GGA-PBE gives BiGeTe2 (R-3m, No. 166) (50% unlike-species pairs, P2/m ordering) a mean atomic volume of 30.5 Å3/atom.
PET-MAD-S 1.6 (machine-learned potential) predicts that GeN4SiZn2 (P21, No. 4) (under biaxial strain of +1% in the (001) plane) has a mean atomic volume of 10.9 Å3/atom.
SCAN predicts that LiH (Fm-3m) has a mean atomic volume of 8.1 Å3/atom. As measured, LiH (Fm-3m) has a volume of 8.16 Å³/atom (diffraction).
rev-vdW-DF2 predicts that rock-salt vanadium(IV) carbide (under biaxial strain of -1% in the (001) plane) has a mean atomic volume of 8.8 Å3/atom. Experiment gives unstrained VC (Fm-3m) a volume of 9.14 Å³/atom (diffraction).
GGA-PBE predicts that iron sesquisulfide (R-3c, No. 167) (uniaxially strained by +1.5% along [0001]) has a mean atomic volume of 13.9 Å3/atom.
r²SCAN gives CS2Ta3 (Amm2, No. 38) a mean atomic volume of 15.6 Å3/atom.
PBE+rVV10L predicts that simple cubic germanium has a mean atomic volume of 19.9 Å3/atom. Measurements on Ge (Fd-3m) find a volume of 22.64 Å³/atom (298 K, diffraction).
LDA predicts that tin monotelluride (P63/mmc, No. 194) (starting from the NiAs-type structure) has a mean atomic volume of 30.4 Å3/atom. Experiment gives SnTe (Fm-3m) a volume of 31.45 Å³/atom (diffraction).